Calculated properties

Formula & Space group & Method & Remark & Highest zone-center phonon frequency [cm⁻¹] & measured \\
\hline
monoclinic KPb$_{2}$Cl$_{5}$ & No. 14 & PET-MAD, harmonic, on a structure that the potential relaxed and DFT didn't & it relaxed far from the starting structure; without LO-TO splitting & 217 & - \\
xenotime YbPO$_{4}$ & - & revPBE & without LO-TO splitting & 985 & highest zone-centre phonon = 1065 cm⁻¹ (295 K, micro-Raman) \\
zircon-type LuVO$_{4}$ & - & r2SCAN0 & without LO-TO splitting & 970 & highest zone-centre phonon = 900 cm⁻¹ (single crystal, polarized micro-Raman spectroscopy) \\
1T-ZrS$_{2}$ & - & HSE06 & without LO-TO splitting & 341 & highest zone-centre phonon = 335 cm⁻¹ (Raman at room temperature) \\
alpha-Na$_{3}$SbS$_{4}$ & - & revPBE & without LO-TO splitting & 370 & - \\
T′-phase Nd$_{2}$CuO$_{4}$ & - & B3LYP & without LO-TO splitting & 509 & highest zone-centre phonon = 510 cm⁻¹ (single crystal, 300 K, infrared reflectance) \\
scheelite CaWO$_{4}$ & - & vdW-DF-cx & without LO-TO splitting & 904 & highest zone-centre phonon = 912 cm⁻¹ (scheelite, single crystal, Raman, Ag mode) \\
double perovskite Ba2MgWO6 & Fm-3m & PET-OMAD, harmonic, on a structure that the potential relaxed and DFT didn't & without LO-TO splitting & 800 & highest zone-centre phonon = 813 cm⁻¹ (powder, Raman) \\
rhombohedral Sc$_{3}$CrO$_{6}$ & No. 148 & r2SCAN+U & without LO-TO splitting & 698 & - \\
cubic BaZrO$_{3}$ & - & PBEsol & without LO-TO splitting & 502 & highest zone-centre phonon = 520 cm⁻¹ (cubic perovskite, ceramic, IR spectroscopy) \\
ceria (CeO2) & Fm-3m & SCAN & without LO-TO splitting & 431 & highest zone-centre phonon = 465 cm⁻¹ (fluorite) \\
wolframite-type MgWO$_{4}$ & No. 13 & AM05 & without LO-TO splitting & 904 & highest zone-centre phonon = 916.8 cm⁻¹ (wolframite, highest Raman-active mode (Ag); infrared modes not listed, Raman spectroscopy) \\
sulvanite Cu$_{3}$VS$_{4}$ & - & SCAN & without LO-TO splitting & 455 & - \\
layered lithium cobaltate & R$\bar{3}$m & rVV10 & without LO-TO splitting & 564 & highest zone-centre phonon = 595 cm⁻¹ (rhombohedral layered, Raman spectroscopy) \\
monoclinic AgAuTe$_{4}$ & No. 13 & vdW-DF2 & without LO-TO splitting & 139 & highest zone-centre phonon = 158 cm⁻¹ (300 K, polarized Raman) \\
LiYF4 & I41/a & r2SCAN+D3 & without LO-TO splitting & 486 & highest zone-centre phonon = 447 cm⁻¹ (Raman) \\
9R-BaRuO$_{3}$ & - & MS2 & without LO-TO splitting & 638 & highest zone-centre phonon = 625 cm⁻¹ (9-layer polytype, single crystal, 300 K, Raman scattering) \\
rock-salt NaI & - & MS2 & without LO-TO splitting & 112 & NaI (Fm-3m): highest zone-centre phonon = 115 cm⁻¹ (film, far-infrared transmission) \\
cubic Co$_{3}$O$_{4}$ & No. 227 & AM05 & without LO-TO splitting & 629 & highest zone-centre phonon = 694 cm⁻¹ (spinel, powder, Raman spectroscopy) \\
orthorhombic YFeO$_{3}$ & No. 62 & revPBE+D3 & without LO-TO splitting & 563 & - \\
Ge & - & PBE+D3 & without LO-TO splitting & 285 & highest zone-centre phonon = 301 cm⁻¹ (diamond type, Raman scattering) \\
rock-salt MnO & No. 225 & PBE+U & without LO-TO splitting & 230 & highest zone-centre phonon = 267.8 cm⁻¹ (rock salt, paramagnetic, single crystal, 300 K, inelastic neutron scattering) \\
Mn3O4 & I41/amd & revPBE+D3 & D3 may have made this false; without LO-TO splitting & 595 & highest zone-centre phonon = 660 cm⁻¹ (tetragonal spinel, single crystal, 300 K, Raman scattering) \\
trigonal Rb$_{2}$ZrF$_{6}$ & No. 164 & r2SCAN+D3 & without LO-TO splitting & 581 & - \\
cubic SrCl$_{2}$ & - & RPBE & without LO-TO splitting & 159 & - \\
cubic KI & No. 225 & PET-MAD, harmonic, on a structure that the potential relaxed and DFT didn't & without LO-TO splitting & 102 & KI (Fm-3m): highest zone-centre phonon = 101 cm⁻¹ (film, far-infrared transmission) \\
α-MoO3 & Pnma & HSE06 & it relaxed far from the starting structure; without LO-TO splitting & 1103 & highest zone-centre phonon = 995 cm⁻¹ (α, orthorhombic, powder, Raman-active modes only, Raman scattering) \\
spinel ZnMn$_{2}$O$_{4}$ & - & HSEsol & without LO-TO splitting & 709 & highest zone-centre phonon = 679 cm⁻¹ (tetragonal spinel, ceramic, 300 K, micro-Raman scattering) \\
covellite CuS & - & PET-MAD, harmonic, on a structure that the potential relaxed and DFT didn't & without LO-TO splitting & 440 & CuS (hexagonal, P63/mmc): highest zone-centre phonon = 474 cm⁻¹ (film, Raman spectroscopy) \\
Cu2CoSnS4 & I-42m & rVV10 & without LO-TO splitting & 311 & - \\
Sn4As3 & R-3m & AM05 & without LO-TO splitting & 165 & Sn4As3 (R3m): highest zone-centre phonon = 178 cm⁻¹ (single crystal, polarized Raman) \\
CsCl-type CsI & Pm-3m & HSEsol & without LO-TO splitting & 56 & highest zone-centre phonon = 63.71 cm⁻¹ (measured phonon dispersion) \\